HSE06 hybrid DFT predicts that LiLuS2 (#166) (-1.5% (0001) biaxial strain) has a volume of 19 Å³ per atom. SG4 predicts that Sn6Si3C (#119) (under 2 GPa) has a volume of 25 Å³ per atom. r2SCAN meta-GGA predicts that ordered Mg0.4Cd0.4Hg0.2Te (#8) (-2% (001) biaxial strain) has a volume of 34 Å³ per atom. DFT (PBEsol) predicts that LaInS2 (#166) has a volume of 28 Å³ per atom. DFT (PBEsol) gives Cs2NiRhS4 (P2/c) (-2% uniaxial strain along [010]) a volume of 21 Å³ per atom. HSE06 hybrid DFT gives Sc2Se2Te (#71) (-1% (001) biaxial strain) a volume of 27 Å³ per atom. DFT (PBEsol) gives Ti6Si2BC (#12) (+2% (001) biaxial strain) a volume of 14 Å³ per atom. Hartree-Fock gives AgZnSbO4 (I-4) a volume of 18 Å³ per atom. SevenNet-l3i5 (machine-learned potential) gives BaCu2O2 (#141) (uniaxial strain ε = +3% along [001]) a volume of 17 Å³ per atom. Experimentally, unstrained BaCu2O2 (I41/amd) has a volume of 16.48 Å³/atom (diffraction). MACE-MPA-0 (machine-learned potential) predicts that ScNb2O6 (P-1) has a volume of 12 Å³ per atom. Stillinger-Weber (force field) gives Cd4HgZnTe6 (#156) (uniaxial strain ε = +3% along [0001]) a volume of 33 Å³ per atom. DFT (PBEsol) predicts that TiCoRhSi (Cmmm) (at 5 GPa) has a volume of 12 Å³ per atom. HSE03 predicts that Sr3MgO4 (#221) has a volume of 16 Å³ per atom. rev-vdW-DF2 gives Sn3In6Te11Se (#8) a volume of 31 Å³ per atom. MACE-MPA-0+D3(BJ) (machine-learned potential) gives Mg4MnCd3S4Te4 (#8) (uniaxial strain ε = +3% along [010]) a volume of 28 Å³ per atom. r2SCAN meta-GGA predicts that Mo3Sb (#223) (+3% (001) biaxial strain) has a volume of 17 Å³ per atom. SCAN+rVV10 gives Zn2AlBiO6 (#146) a volume of 11 Å³ per atom. PET-OMat-S (machine-learned potential) gives NpTe (Fm-3m) a volume of 30 Å³ per atom. DFT (PBEsol) predicts that Pb3Mg3SSe5 (#156) has a volume of 24 Å³ per atom. vdW-DF3-opt1 predicts that Ba2HgMoO6 (#225) has a volume of 15 Å³ per atom. SG4 gives HgMg2Te3 (Imm2) a volume of 34 Å³ per atom. MACE-MPA-0 (machine-learned potential) gives Rh4NiAgAl6 (#12) a volume of 14 Å³ per atom. MACE-MPA-0 (machine-learned potential) gives stannite Cu2CdSnTe4 a volume of 31 Å³ per atom. DFT (PBEsol) gives PdCuAuIn (#47) (under 3 GPa) a volume of 15 Å³ per atom. HSE06 hybrid DFT gives ScZr2Ag3Al3 (#38) a volume of 19 Å³ per atom. TPSS gives HfGeSi2O8 (#143) a volume of 19 Å³ per atom. MACE-MPA-0 (machine-learned potential) predicts that LiHfCoGe (#216) has a volume of 13 Å³ per atom. MS-PBEl predicts that RaP2O6 (#162) has a volume of 12 Å³ per atom. HSE06+D3 predicts that C20H14S2 (#14) (under 3 GPa) has a volume of 9 Å³ per atom. In the lab, C20H14S2 (P21/c) at ambient pressure shows a volume of 10.11 Å³/atom (93 K, diffraction). DFT (PBEsol) predicts that hexagonal diamond Si has a volume of 20 Å³ per atom. Measurements on Si (Fd-3m) find a volume of 20.02 Å³/atom (298 K, diffraction). r2SCAN meta-GGA predicts that HgTiPt6 (P4/mmm) has a volume of 16 Å³ per atom. SevenNet-l3i5 (machine-learned potential) gives FePt6Ni (P4/mmm) (+1% biaxial strain in the (001) plane) a volume of 15 Å³ per atom.